Simulation summary

compound & space group & system & experiment & functional & remark & theoretical E_gap [eV] \\
\hline
(100) Ca₂CdSbBi surface & Cmc2₁, no. 36 & film 7.0 angstroms in thickness & - & HISS & - & 0.57 \\
Ca5PdAg4 & P4/mmm & (101) surface, 3.5 Å film & - & DFT-r2SCAN & - & 0.00 \\
(110) Ag₂AuPt surface & Pmm2, no. 25 & film 4.6 angstroms in thickness & - & DFT-PBEsol & - & 0.00 \\
(110) Ga₃PdSc₄ surface & P4/mmm, no. 123 & film 11.7 angstroms in thickness & - & DFT-HSE06 & - & 0.00 \\
(110) NiPt₃Fe₂ surface & P4/mmm, no. 123 & film 7.6 angstroms in thickness & - & HISS & - & 0.00 \\
(001) Al₂Mo₃C surface & P4₁32, no. 213 & film 5.1 angstroms in thickness & bulk Al2Mo3C (P4132): band gap 0 eV (a metal, no gap) & DFT-HSE06 & - & 0.00 \\
LaIr2Al2 & P4/nmm & (100) surface, 6.4 Å film & - & DFT-PBEsol & - & 0.00 \\
(100) MgCaSi₂P₄ surface & I-4, no. 82 & film 15.8 angstroms in thickness & - & DFT (LDA) & - & 0.75 \\
(110) AgRbC₂ surface & P4/mmm, no. 123 & film 15.8 angstroms in thickness & - & DFT-r2SCAN & - & 2.72 \\
PtTi & P4/mmm, no. 123 & - & - & DFT-PBEsol & - & 0.00 \\
PtTe5 & Cmmm & (100) surface, 4.1 Å film & - & r2SCAN+SOC & - & 0.00 \\
(100) Pt₂Mg₅Ba surface & Immm, no. 71 & film 10.8 angstroms in thickness & - & DFT-PBEsol & - & 0.00 \\
NiIrCaP₂ & I-4m2, no. 119 & - & - & DFT-PBEsol & - & 0.00 \\
La2AgSi3 & P-6m2 & (11-20) surface, 6.3 Å film & - & DFT (LDA) & - & 0.00 \\
VMoS₃Se & Pm, no. 6 & nanosheet, 1 ML & - & rVV10 & - & 0.00 \\
ordered Hf₀.₇₅Ti₀.₂₅Se₂ & P2/m, no. 10 & nanosheet, 1 ML & - & r2SCAN+D3(BJ) & - & 0.40 \\
(110) CoSc₂Mg surface & P4/mmm, no. 123 & film 6.6 angstroms in thickness & - & HISS & - & 0.00 \\
Rh2PdSi2 & P4/mbm & (101) surface, 10.3 Å film & - & DFT-HSE06 & - & 0.00 \\
Sr2Ag2Ge & C2/c & - & - & DFT-HSE06 & - & 0.00 \\
MoNbS₂Se₂ & C2/m, no. 12 & nanosheet, layer count 2 & - & HISS & - & 0.00 \\
(110) ordered Cs₀.₂Rb₀.₈Br surface & I4/mmm, no. 139 & film 6.9 angstroms in thickness & - & DFT-HSE06 & - & 5.26 \\
PbFCl-type NdSF & - & - & optical gap 2.6 eV (tetragonal, PbFCl type, diffuse reflectance) & DFT-r2SCAN & doubtful: the cell isn't fully relaxed & 1.33 \\
(100) SnNi₂Ti₂ surface & P4₂/mnm, no. 136 & film 10.1 angstroms in thickness & - & DFT-HSE06 & - & 0.00 \\
Sc₂Cd₃MgLi₂Te₈ & C2, no. 5 & - & - & DFT-HSE06 & - & 2.58 \\